{"compound": "rhombohedral divanadium trioxide", "system": "-1.2% uniaxial strain along [0001]", "method": "r²SCAN+rVV10", "highest spin moment of any atom [μ_B]": 1.490, "lab value": "unstrained V2O3 (R-3c): ordered moment 1.2 μB (for V)"}
{"compound": "C15 TiCo2", "space_group": "Fd-3m", "system": "+1.5% uniaxial strain along [001]", "method": "SevenNet-0 (machine-learned potential)", "volume per atom [Å^3/atom]": 12.3, "lab value": "unstrained TiCo2 (Fd-3m): volume 12.55 Å³/atom (diffraction)"}
{"compound": "Ag2CuNi", "space_group": "P4/mmm", "system": "at 16 GPa", "method": "GGA-PBEsol", "cell parameter a [angstrom]": 3.767, "unit-cell edge length c [angstrom]": 3.552, "D_calc [g cm⁻³]": 11.13, "mean nearest-neighbour distance [angstrom]": 2.589, "average Ni-site bond length (12 nearest neighbors) [angstrom]": 2.614}
{"compound": "monoclinic sodium chromium oxide (NaCrO2)", "space_group": "C2/m", "system": "+1.5% uniaxial strain along [001]", "method": "MACE-MPA-0 (machine-learned potential)", "strain-induced change in total energy [meV/atom]": 1.391, "longitudinal stress in uniaxial tension (+) or compression (−) [GPa]": 2.636}
{"compound": "orthorhombic Ag2CuIn", "space_group": "Pmn21", "method": "PET-OMAD-S (machine-learned potential)", "volume per atom [Å^3/atom]": 16.3}
{"compound": "orthorhombic Al12NbTa2Ti", "space_group": "Pmmm", "method": "rSCAN", "remark": "doubtful: it includes the strain energy of another functional's geometry", "heat of formation [eV/atom]": -0.42}
{"compound": "CsGeCl3", "space_group": "R3m", "method": "revPBE", "computed band-gap energy [eV]": 1.17}
{"compound": "aluminium arsenide (AlAs)", "system": "+0.8% biaxial strain in the (110) plane", "method": "CHGNet 0.3.0 (machine-learned potential)", "volume per atom [Å^3/atom]": 23.7, "lab value": "unstrained AlAs (F-43m): volume 22.67 Å³/atom (diffraction)"}
{"compound": "Pb2HgSeTe2", "space_group": "I4mm", "method": "r²SCAN", "average DOS within approximately ±0.2 eV of the Fermi level [states/eV per atom]": 0.400}
{"compound": "GaAl3As3Sb", "space_group": "Ima2", "method": "PBE+D3(BJ)", "CBM effective mass [m0]": 0.14}
{"compound": "hexagonal close-packed metallic silver", "method": "GFN1-xTB (tight binding)", "frequency of the lowest Γ-point optical mode (negative values denote imaginary frequencies) [cm^-1]": 65.92}
{"compound": "CsRbI2", "space_group": "P4/mmm", "method": "GGA-PBEsol", "stiffness matrix element C33 [GPa]": 26.97, "stiffness matrix element C44 [GPa]": 6.59, "Hill-averaged Poisson ratio": 0.250, "polycrystalline P-wave velocity [km/s]": 2.306, "shear sound speed (polycrystalline) [km/s]": 1.331, "ΘD (elastic) [K]": 124.7}
{"compound": "trigonal Al2BN4Sc", "space_group": "P3m1", "method": "HSE06", "computed minimum direct band gap [eV]": 3.539}
{"compound": "monoclinic AlCu4In3O8", "space_group": "P2/m", "system": "+1% uniaxial strain along [001]", "method": "LDA", "CBM effective mass [m0]": 0.47}
{"compound": "rhombohedral GaInP2", "space_group": "R3m", "system": "on the lattice of InGaAs2", "method": "PET-MAD-S 1.6 (machine-learned potential)", "frequency of the lowest Γ-point optical mode (negative values denote imaginary frequencies) [cm^-1]": 73.16}
{"compound": "rhombohedral In4SSe2Te", "space_group": "R3m", "method": "PBE+D3(BJ)", "heat of formation [eV/atom]": -0.44}